Simulation summary

We ran DFT-r2SCAN on TeO3 (R-3c) and found that its ρ is 6.32 g/cm3, its E_hull (compound itself excluded from the hull) is -52 meV per atom and its energy of cohesion is 3.63 eV/atom. Experimentally, TeO3 (R-3c) has a density of 5.07 g/cm³. We ran r²SCAN+U+rVV10 on CrF5 (Pbcm) and found that its ρ is 3.16 g/cm3 and its E_hull (compound itself excluded from the hull) is -29 meV per atom. We ran PET-MAD, harmonic, on a structure that the potential relaxed and DFT didn't on AsGaO6Ti (P21/c) and found that its lowest zone-center optical phonon frequency (MLIP, imaginary shown as negative) is 83 cm-1, its ω_max(Γ) (MLIP, no LO-TO splitting) is 843 cm-1, its minimum phonon frequency over cell-doubling q-points with a machine-learned interatomic potential (negative values denote imaginary frequencies) is 58 cm-1, its frequency of the most unstable phonon mode with a machine-learned interatomic potential (negative, or 0 if all modes are stable) is 0 cm-1, its upper limit of the phonon spectrum predicted by an ML potential is 843 cm-1 and its MLIP-predicted mean phonon wavenumber is 415 cm-1. When LiSrCuO2 (P4122) is calculated with DFT-r2SCAN, the formation energy per atom is -1.88 eV/atom. When Cu2FeGaS4 (P21) is calculated with DFT-r2SCAN, the highest magnetic moment on any atom is 3.41 μ_B, the magnetization is 0.00 T and the energy of the lowest non-ferromagnetic order relative to the ferromagnetic state is -261 meV per magnetic atom. We ran r²SCAN+rVV10 on delafossite CuRhO2 (R-3m) and found that its bulk modulus B_0 is 189 GPa. We ran r²SCAN+U on Fe2Ga2O8V (P21/m) and found that its modulus of rigidity is 72 GPa and its Young's modulus of elasticity is 189 GPa. We ran DFT-r2SCAN on Ag2AlInO4 (Pnnm) and found that its formation energy per atom is -1.67 eV/atom. When CoMn2Si3 (P3) is calculated with DFT-r2SCAN (remark: the magnetic order is undecided), the net spin moment is 0.67 Bohr magnetons per atom. When chalcopyrite MgSiN2 (I-42d) is calculated with GW (G0W0@r²SCAN), the calculated VBM–CBM gap is 5.53 eV. In experiments on MgSiN2 (wurtzite-type superstructure, orthorhombic, Pna21), the band gap is 5.6 eV (powder, X-ray absorption and emission spectroscopy). We ran r²SCAN+DMFT at 600 K with a fixed double counting on AsMnNi (F-43m) (double counting: fixed, kelvin: 600) and found that its relative DMFT spectral weight of the magnetic ions at the poorer gap edge (taken as 0 for no gap or a gap set by a wide band) is 0.00 %. When AlNi6Si (P4/mmm) is calculated with DFT-r2SCAN, the net spin moment is 0.15 Bohr magnetons per atom.